crystal & symmetry & method & cell volume per atom [Å^3/atom] & measured \\
\hline
Cr1 Nd1 O6 Ru1 Sr1 & P2$_{1}$ & DFT (r2SCAN) & 11.8 & - \\
Cu2 Mo1 Te5 & P1 & r2SCAN+rVV10 & 25.8 & - \\
Ge1 H2 Mg1 O4 & Fdd2 & HSE06+D3 & 7.6 & - \\
Ag3 Al2 La3 & P2$_{1}$/m & DFT (r2SCAN) & 25.4 & - \\
InNbWN4 & Imm2 & DFT (r2SCAN) & 12.4 & - \\
Mo3 O5 & P$\bar{1}$ & r2SCAN+U & 12.6 & - \\
O3 Tc1 & P6/mmm & DFT (r2SCAN) & 14.2 & - \\
PdSiS3 & Pbam & rev-vdW-DF2 & 21.1 & - \\
LaNiCu2 & Pmma & r2SCAN+rVV10 & 16.8 & - \\
Ag1 La2 Nb1 & P4/nmm & DFT (r2SCAN) & 28.6 & - \\
C28H26O2N8S16 & P-1 & HSE06+D3 & 12.8 & - \\
GeAsSe & P-3m1 & r2SCAN+D4 & 24.4 & GeAsSe (Pnna): volume 24.94 Å³/atom (diffraction) \\
SrMoO3 & C2/c & DFT (r2SCAN) & 12.8 & - \\
Al1 Hf2 O3 & P6$_{3}$/mmc & DFT (r2SCAN) & 12.8 & - \\
F8 Sb1 V1 & C2/m & r2SCAN+rVV10 & 12.5 & - \\
Ga2 Ge1 Mg1 O6 & R$\bar{3}$m & DFT (r2SCAN) & 10.6 & - \\
Ir2Zn3Sn5 & P1 & DFT (r2SCAN) & 22.0 & - \\
Zn2TiMoN4 & Pm & DFT (r2SCAN) & 10.7 & - \\
VCo2Ni6Si2 & Immm & DFT (r2SCAN) & 11.1 & - \\
Cu1 Sn1 Ti2 & Cmmm & DFT (r2SCAN) & 16.8 & - \\
Ga(CO3)F & P21/c & DFT (r2SCAN) & 12.0 & - \\
Mn2 O9 W2 & C2/c & DFT (r2SCAN) & 11.3 & - \\
Cd1 Ge1 O3 Zn1 & P2$_{1}$/c & DFT (r2SCAN) & 14.8 & - \\
NaBaTaReO6 & F-43m & DFT-PBEsol & 12.5 & - \\